Fe4Cs13O17 in P1 / r²SCAN+U / density 4.60 g/cm^3 / energy relative to competing phases 29 meV atom⁻¹
WLaN3 in R3c / HSE06 with spin-orbit coupling / calculated E_gap 1.98 eV [measured: band gap = 1.2 eV (powder)]
CrMnNaO4 in Pnma / r²SCAN+U / calculated smallest direct band-gap energy E_g,dir 0.57 eV
CrCa2F6 in Pmma / r²SCAN+U / net spin moment 0.00 μB/atom
VKTe2 in P2_1/m / PBE / ΔE_f -0.59 eV per atom
K2TeSe3 in Cc / r²SCAN+rVV10 / density 3.62 g/cm^3 / cohesive energy E_c 2.90 eV per atom
MnNa2TeO6 in P-31c / r²SCAN+rVV10 / density 4.60 g/cm^3 / energy relative to competing phases -64 meV atom⁻¹ / cohesive energy E_c 4.34 eV per atom
FeCl3 in R-3c / r²SCAN+rVV10 / net spin moment 0.00 μB/atom
LuYbGdO4 in Pmc2_1 / r2SCAN / energy relative to competing phases 21 meV atom⁻¹
Tl2TeCl6 in Fm-3m / HSEsol / ΔE_f -0.84 eV per atom
BeLi2F4 in P-3m1, start: r²SCAN / GW (G0W0 from r²SCAN) / calculated E_gap 14.02 eV
Te2SO7 in Pmn21 / r²SCAN+rVV10 / energy of exfoliation 45.6 meV/Å^2